First-principles data

We ran DFT-PBE on CdInGaO₄ (Imma, no. 74) and found that its formation energy from the elements is -1.53 eV per atom. Experimentally, unstrained BN (cubic, F-43m) has an electronic permittivity of 4.5 (300 K). When BN (F-43m) (+2% biaxial strain in the (001) plane) is calculated with DFT-PBE, the lowest zone-centre optic mode frequency (negative when imaginary) is 979.4 cm⁻¹ and the average high-frequency dielectric constant is 4.645. When trigonal Se (P3221) (+1% biaxial strain in the (0001) plane, other dimensions held) is calculated with r²SCAN+rVV10, the total energy per atom referenced to zero strain is 0.266 meV per atom and the mean in-plane stress σ_∥ (positive = tensile) is 0.290 GPa. When InGaSe₂Te (R3m, no. 160) is calculated with PBE+D3(BJ), the volume per atom is 24.6 A^3/atom. We ran AM05 on MoB (I4₁/amd, no. 141) (-2.4% (001) biaxial strain) (remark: doubtful: the average over energy may be far from the value at the Fermi level itself, and can even change the other way) and found that its electronic DOS in a window of about ±0.2 eV centered on the Fermi energy is 0.318 states/eV per atom. We ran DFT-PBE on YSb (Fm3̄m, no. 225) (constrained to the ScSb lattice) and found that its electronic DOS in a window of about ±0.2 eV centered on the Fermi energy is 0.149 states/eV per atom. We ran DFT-PBEsol on Ti₂GaB (P6₃/mmc, no. 194) and found that its formation energy from the elements is -0.45 eV per atom. We ran DFT-r2SCAN on YInGa2O6 (R3) and found that its electron effective mass is 0.30 mₑ. When rock-salt CaSe is calculated with DFT-PBE, the volume per atom is 26.4 A^3/atom. We ran DFT-PBEsol on Cd2SSe (P-4m2) and found that its electron effective mass is 0.08 mₑ. We ran DFT-PBEsol on Na3Hg (Fm-3m) (at 1.5 GPa) and found that its lowest zone-centre optic mode frequency (negative when imaginary) is 81.35 cm⁻¹. We ran DFT-HSE06 on CrSe (P6₃/mmc, no. 194) (remark: not the ground state) and found that its magnetic moment per atom is 1.99 μB per atom. When In₂GaP₃ (Imm2, no. 44) (uniaxially strained by -2.4% along [001]) is calculated with HSE06@PBE, the calculated VBM–CBM gap is 1.57 eV. Measurements on MgCl2 (P-3m1) find a volume of 22.68 Å³/atom (diffraction). We ran rVV10 on beta-MgCl₂ (P3̄m1, no. 164) and found that its volume per atom is 22.3 A^3/atom. We ran r²SCAN+D3(BJ)-ATM on AlB₃N₄ (Imm2, no. 44) and found that its volume per atom is 10.4 A^3/atom. In experiments on MgFe2O4 (spinel, Fd-3m), the ordered moment is 3.89 μB (for Fe, Fe3+ on tetrahedral A site, 14 mol% Mg on A sites, neutron diffraction). We ran DFT-PBEsol on MgFe2O4 (I41/amd) and found that its maximum atom-resolved spin moment is 3.730 Bohr magnetons. When NaAgH2O2 (Pma2) (+2.4% biaxial strain in the (010) plane, other dimensions held) is calculated with DFT-PBEsol, the total energy per atom referenced to zero strain is 1.983 meV per atom and the mean in-plane stress σ_∥ (positive = tensile) is 1.583 GPa. When Na3SI (Pm-3m) (started as R32) is calculated with DFT-PBE, the total energy with respect to the Pm3̄m structure is 0.00 meV per atom. When NbMoSSe₃ (P3m1, no. 156) (-0.5% (0001) biaxial strain) is calculated with GFN1-xTB (tight binding) (remark: doubtful: it relaxed to a cell whose proportions differ from the given one's by over 8%), the volume per atom is 18.1 A^3/atom. We ran DFT-PBE on BaHfO₂S (P4mm, no. 99) and found that its calculated minimum vertical band gap is 2.852 eV. We ran PBE+D3(BJ) on InTe (P6₃/mmc, no. 194) and found that its single-crystal elastic constant C33 is 37.48 GPa, its single-crystal elastic constant C44 is 9.54 GPa and its isotropic Poisson ratio (VRH) is 0.261. When LaIn₂SiGe (I4mm, no. 107) is calculated with DFT-r2SCAN (remark: doubtful: it includes the strain energy of another functional's geometry), the formation energy from the elements is -0.27 eV per atom. When Heusler Co₂MnGa (uniaxially strained by +3% along [110]) is calculated with SevenNet-l3i5 (machine-learned potential), the total energy per atom referenced to zero strain is 4.615 meV per atom and the tension-positive uniaxial stress is 4.640 GPa. When a sheet of GeSe (+1.5% biaxial strain in its plane) is calculated with DFT-r2SCAN, the electron affinity is 3.33 eV.